Simulation summary

At the r2SCAN meta-GGA level, Na3SrTaO5 (space group P-1) shows a calculated band gap of 4.76 eV.

According to HSEsol, K3NaS2 (space group Ibam) has a formation energy of -1.14 eV per atom.

According to r2SCAN meta-GGA, CaFe2Si2 (space group I4/mmm) has a density of 4.42 g/cm³ and a states at Fermi level of 0.39 per eV per atom.

At the r2SCAN meta-GGA level, brookite (TiO2) shows a formation energy of -3.32 eV per atom. Experiment gives TiO2 (Pbca) a formation enthalpy of -941.8 kJ/mol (brookite, 298 K).

At the r2SCAN meta-GGA level, CrF4 (space group P41212) shows a volume of 11.8 Å³ per atom. As measured, CrF4 (C2/c) has a volume of 12.42 Å³/atom (diffraction).

At the r2SCAN+rVV10 level, Na4ClF5 (space group R-3m) shows a formation energy of -2.48 eV per atom.

According to HSE06 hybrid DFT, ZnTiN2 (space group Pna21) has a formation energy of -0.97 eV per atom.

According to PBEsol, from the elastic constants, NaLi2YP2 (space group P-3m1) has a longitudinal sound speed of a polycrystal of 6.08 km/s, a shear sound speed of a polycrystal of 3.95 km/s and a Debye temperature from the elastic constants of 491 K.

At the r2SCAN+rVV10 level, ReCl4 (space group P2/c) shows a calculated least direct gap of 1.31 eV.

According to HSE06 hybrid DFT, Lu6TeO12 (space group R-3) has a calculated band gap of 4.52 eV.

According to r2SCAN meta-GGA, LaNiGe (space group I41md) has a density of 7.08 g/cm³, an energy above competing phases of -34 meV/atom, a cohesive energy of 4.92 eV/atom and a states at Fermi level of 0.75 per eV per atom.

According to r2SCAN meta-GGA, Nb3B2 (space group P4/mbm) has a bulk modulus of 245 GPa.

According to DFT (PBE), Ba2ErNbO6 (space group I4/m) (remark: 4f levels left out) has a calculated least direct gap of 3.12 eV.

According to r2SCAN+U, stibivanite (VSb2O5) (space group C2/c) has a density of 5.13 g/cm³ and an energy above competing phases of 15 meV/atom. As measured, it has a density of 5.12 g/cm³ (stibivanite).

According to DFT (PBE), ScFe4P2 (space group P42/mnm) has a density of 6.44 g/cm³, a cohesive energy of 5.11 eV/atom and a states at Fermi level of 0.80 per eV per atom.

According to r2SCAN meta-GGA, ScCu4Au (space group F-43m) has a net magnetic moment of 0.00 μB per atom.

At the r2SCAN meta-GGA level, Rb2LiLuSb2 (space group Ibam) shows a volume of 36.3 Å³ per atom.

At the r2SCAN meta-GGA level, Re3Be2Si4 (space group Fddd) shows a volume of 12.1 Å³ per atom.

According to r2SCAN meta-GGA, K2TcI6 (space group Fm-3m) has a volume of 40.7 Å³ per atom. Experimentally, K2TcI6 (P21/c) has a volume of 38.60 Å³/atom (diffraction).

At the DFT (PBE) level, CoMnTe (space group F-43m) shows a formation energy of -0.04 eV per atom.

According to rev-vdW-DF2, MoNCl3 (space group P42nm) has a net magnetic moment of 0.00 μB per atom.

According to r2SCAN+rVV10, NaSc2InS4 (space group R-3m) has a formation energy of -1.77 eV per atom.

At the HSE06 hybrid DFT level, TeSe2 (space group C2) shows a calculated least direct gap of 1.31 eV.

At the r2SCAN meta-GGA level, Nb2Ni3CdSn3 (space group Imm2) shows a net magnetic moment of 0.00 μB per atom.

At the r2SCAN meta-GGA level, BaSiF6 (space group R-3) shows a volume of 13.0 Å³ per atom. In experiments on BaSiF6 (R-3m), the volume is 13.08 Å³/atom (diffraction).

According to r2SCAN+rVV10, Hg2SnSe4 (space group Pc) has a density of 7.04 g/cm³ and a cohesive energy of 2.57 eV/atom. Measurements on Hg2SnSe4 (thiogallate (defect chalcopyrite), I-4) find a density of 7.13 g/cm³ (calculated from lattice parameters, X-ray).

According to DFT (PBE), TiTaOs2 (space group Fm-3m) has a density of 16.29 g/cm³, an energy above competing phases of 2 meV/atom, a cohesive energy of 8.04 eV/atom and a states at Fermi level of 0.81 per eV per atom.

At the r2SCAN meta-GGA level, Li6Mg7Ge2As4 (space group P3m1) shows a net magnetic moment of 0.00 μB per atom.

At the r2SCAN+rVV10 level, KPaF6 (space group P-31c) shows a calculated band gap of 4.97 eV.

According to HSE06 hybrid DFT, PbSb2O6-type CaSb2O6 (space group P-31m) has a formation energy of -1.91 eV per atom.

According to DFT (PBE), Li2Ce2Bi3 (space group R-3m) has a density of 7.22 g/cm³, an energy above competing phases of 43 meV/atom, a cohesive energy of 3.46 eV/atom and a states at Fermi level of 1.57 per eV per atom.

At the r2SCAN meta-GGA level, Ta4V3 (space group P6/mmm) shows a net magnetic moment of 0.00 μB per atom.